Simulation summary

[DFT (r2SCAN)] TiTaNb2Co4 in Amm2: average volume per atom = 13.6 Å³/atom
[MACE-MPA-0 (machine-learned potential)] scheelite-type KTcO4, at p = 6 GPa: average volume per atom = 15.3 Å³/atom; vs measured: KTcO4 (I41/a) at ambient pressure: volume 16.99 Å³/atom (diffraction)